RhRuTaGe (I-4m2), (100) face, 4.0 Å film by HSE06 -> calculated band gap E_g 0.00 eV
Y6GeP2Se3 (P-1), neutral P-on-Se antisite (PSe) (site 2 of 2), 36-atom cell by r2SCAN -> electronic density of states near the Fermi level (within about 0.4 eV) 0.253 states/eV per atom
MgCu6Zn6 (P6/mmm) by PBEsol (remark: doubtful) -> electronic density of states near the Fermi level (within about 0.4 eV) 0.298 states/eV per atom
In2SnBr2I2 (P-1) by PBEsol -> lattice parameter along the a axis 4.329 Å, unit-cell parameter b 8.036 Å, cell parameter along the c axis 8.115 Å
MgZnS2 (P-4m2) by r2SCAN -> lattice parameter along the a axis 3.901 Å, cell parameter along the c axis 5.546 Å
Zn2Fr2Te3 (C2/m) by PBEsol+U -> calculated smallest direct gap 0.609 eV
Sn2Ga3NiY3 (P-62m), (10-10) face, 6.2 Å film by PBEsol -> calculated band gap E_g 0.00 eV
Ni3Pd (R-3m) by vdW-DF2 -> net magnetic moment μ 0.52 μB per atom [experimental value: Ni0.75Pd0.25 (alloy, Fm-3m): saturation moment per atom 0.59 μB]
SrMnPdAs2 (I-4m2) by optB86b-vdW -> net magnetic moment μ 0.66 μB per atom
La2SeF2Cl2 (R-3m), free-standing 2D crystal, 1 layer by MS-PBEl -> ionization potential 6.78 eV
Zn3CdS4 (Pmn21), (010) face, 13.4 Å film by r2SCAN -> ionization potential 5.90 eV
Zn2Ir4TiHf (P4/mmm), neutral Ti-on-Ir antisite (TiIr), 32-atom cell by TM -> electronic density of states near the Fermi level (within about 0.4 eV) 0.349 states/eV per atom
BiPd6Ti (P4/mmm) by MS-B86bl -> electronic density of states near the Fermi level (within about 0.4 eV) 0.509 states/eV per atom
AlCo3Sc2, thin (10-10)-oriented layer, about 9 Å thick (on the ordered crystal's own axes), with Ir for the outermost Co by HSE12s -> electronic density of states near the Fermi level (within about 0.2 eV) 0.465 states/eV per atom, spin polarization near the Fermi level 13.13 %, largest single-site spin moment (m_max) 2.144 μ_B
LaMg2 (P63/mmc), Pb substitutional on Mg (PbMg) (site 1 of 2), 1 in 24 by r2SCAN-L -> electronic density of states near the Fermi level (within about 0.4 eV) 1.052 states/eV per atom
SnVS2Se2 (P2/m), free-standing 2D crystal, 2 layers by LDA (remark: doubtful: the cells may differ in a second way, such as a distortion that only some of them made, so their differences needn't come from the stated change) -> net magnetic moment μ 0.06 μB per atom
PtBi2 (P-3m1), neutral O interstitial, 27-atom cell, Bi-rich by HSE06 (remark: doubtful: it includes the strain energy of another functional's geometry) -> defect formation energy -0.15 eV
Sn2PbK2Se4 (C2/m), (010) face, 4.2 Å film by HISS+SOC -> calculated smallest direct gap 1.771 eV
AuAgCa2As2 (P-6m2), (11-20) face, 6.6 Å film by MS0 -> ionization potential 4.40 eV
Sn2BiSbSe5 (Cm) by r2SCAN -> minimum interatomic distance 2.721 Å
GaMo2C MAX phase, Ru substitutional on Mo (RuMo), 1 in 16 by r2SCAN -> substitutional energy 0.72 eV
AlInZnO4 (Cmcm) by HSE06 -> calculated largest spacing between adjacent energy levels near the Fermi level 3.361 eV, calculated ε(lowest unoccupied) − ε(highest occupied) 3.361 eV
FeRbCs2F6 (Fm-3m), (110) face, 6.5 Å film by r2SCAN+rVV10 -> conduction band minimum below the vacuum level 2.83 eV
AuPd5 (C2/m), (010) face, 16.6 Å film by optB88-vdW (remark: doubtful) -> electronic density of states near the Fermi level (within about 0.2 eV) 1.963 states/eV per atom
K2NiF4-type AgCs2F4 (I4/mmm), (100) face, 11.1 Å film by HSE06 -> electron work function 5.41 eV
Cs2UBr6 (Fm-3m), (111) surface, 19.1 Å film by PBEsol+SOC (remark: doubtful) -> electron work function 4.04 eV
PtRhMnMg (F-43m), (110) face, 8.6 Å film by PBEsol -> electron work function 4.47 eV
NiCo6Ir (P-6m2), neutral Ir-on-Co antisite (IrCo) (site 2 of 2), 24-atom cell by HSEsol (remark: doubtful: the run may have ended in a false, metastable or unconverged electronic or spin state) -> electronic density of states near the Fermi level (within about 0.4 eV) 0.341 states/eV per atom, spin polarization near the Fermi level -28.84 %, total magnetic moment per cell 38.74 μ_B, largest single-site spin moment (m_max) 2.134 μ_B
fluorite-type Sn2Pt by WC -> electronic density of states near the Fermi level (within about 0.4 eV) 0.373 states/eV per atom
In2Nb3Ta3 (I4mm) by optB88-vdW -> V/N 19.1 Å^3/atom
Ga2CuAu4 (Pbam) by r2SCAN -> electronic density of states near the Fermi level (within about 0.4 eV) 0.285 states/eV per atom
Mo3B2 (P4/mbm) by TM -> electronic density of states near the Fermi level (within about 0.4 eV) 0.517 states/eV per atom